Compound, Space group, Theory, Result, experimental value
GaAlSeS, No. 156, HSE06, calculated least direct gap 2.67 eV; calculated band gap with spin-orbit coupling 2.07 eV, -
AgCo₃(HPO₄)₂(PO₄), No. 15, HSE06, sizes of the largest moments within atomic spheres (Co) 2.68 μB, -
KLiBe₂As₂, No. 164, r2SCAN, electron mass (in the ab plane) 0.55 m_e; electron mass (along c) 0.87 m_e, -
K₂Cr₂UTe₆, No. 12, r2SCAN+rVV10, electron density of states mass 1.5 m_e; effective density of conduction states at 300 K 4.8e+19 per cm³; distance to the next conduction band of its spin 0.47 eV; distance to the conduction bottom of the other spin 1.20 eV; hole mass 1.3 m_e; hole density of states mass 2.1 m_e, -
CaPbMgCl6, P-31c, r2SCAN+rVV10 shifted to the HSE06 gap, refractive index at 589 nm (across c) 1.88; refractive index at 589 nm (along c) 1.86, -
TlCu₂O₂, No. 74, HSE06, sizes of the largest moments within atomic spheres (Cu) 0.69 μB; sizes of the largest moments within atomic spheres (O) 0.14 μB, -
TaPd3Au, C2/m, r2SCAN, energy of formation -0.31 eV per atom, -
Cu₃Zn₃Te₂O₁₂, No. 199, r2SCAN+U, mean Bader charge (Cu) 1.27 e; mean Bader charge (Zn) 1.39 e; mean Bader charge (Te) 3.40 e; mean Bader charge (O) -1.23 e, -
Sr₂CuOsO₆, No. 87, r2SCAN, magnetisation 0.095 T; spin polarisation at Fermi level 100 %, -
BaHoCuTe₃, No. 63, r2SCAN+rVV10, nearest neighbours (Cu–Te) 2.64 Å; nearest neighbours (Ho–Te) 3.00 Å; nearest neighbours (Ba–Te) 3.45 Å, -
AgCuS, Fddd, r2SCAN, calculated band gap 0.39 eV, "AgCuS (room-temperature orthorhombic (beta), Cmc21): band gap 0.9 eV (optical diffuse reflectance)"
Ba₂Au₇Sb, No. 115, r2SCAN, resistivity times mean free path along worst axis 64.3 ×10⁻¹⁶ Ω m², -